Simulation summary

ScGaAlN3 [P-3m1]
functional: DFT (r2SCAN)
V/N: 9.7 Å^3/atom

Au<sub>2</sub>In [Cmcm]
functional: DFT-PBEsol
V/N: 19.0 Å^3/atom

Ti2Nb [I4/mmm]
functional: DFT (r2SCAN)
V/N: 17.4 Å^3/atom

BiOF [R-3m]
functional: hybrid DFT (HSE06)
V/N: 15.6 Å^3/atom
lab value: BiOF (P4/nmm): volume = 14.66 Å³/atom (diffraction)

Ca<sub>2</sub>Ag<sub>3</sub>Ga [Cm]
functional: hybrid DFT (HSE06)
V/N: 23.2 Å^3/atom

YCr<sub>2</sub>GeSi [I4mm]
functional: rMS-RPBEl
remark: not the ground state; doubtful
V/N: 16.6 Å^3/atom

Ti<sub>2</sub>Ge [P4/nmm]
functional: r2SCAN+SOC
V/N: 16.2 Å^3/atom

MgCd<sub>3</sub>Te<sub>4</sub> [P3m1]
functional: PET-OMAD-S+D3(BJ) (machine-learned potential)
V/N: 32.7 Å^3/atom

InGaPAs [P3m1]
functional: DFT (r2SCAN)
V/N: 24.3 Å^3/atom

NaTaF6 [Fm-3m]
functional: DFT (LDA)
V/N: 17.3 Å^3/atom

Cd<sub>4</sub>S<sub>3</sub>Te [Cm], -1% axial strain in the [100] direction
functional: HSEsol+SOC
V/N: 26.6 Å^3/atom

PdCuGa<sub>2</sub> [Fm-3m]
functional: vdW-DF2
V/N: 16.7 Å^3/atom

AgTaO<sub>3</sub> [R-3]
functional: DFT-PBEsol
V/N: 13.3 Å^3/atom
lab value: AgTaO3 (R3c): volume = 12.10 Å³/atom (diffraction)

CdI2-type SiS<sub>2</sub>, P = 3 GPa
functional: r2SCAN+D4
V/N: 17.0 Å^3/atom
lab value: SiS2 (I-42d) at ambient pressure: volume = 21.34 Å³/atom (diffraction)

K<sub>2</sub>CaCdBi<sub>2</sub> [P-4m2]
functional: DFT-PBEsol
V/N: 35.3 Å^3/atom

Hf2TiS6 [P-3m1], -2% biaxial strain in the (0001) plane
functional: r2SCAN+D3(BJ)
V/N: 20.6 Å^3/atom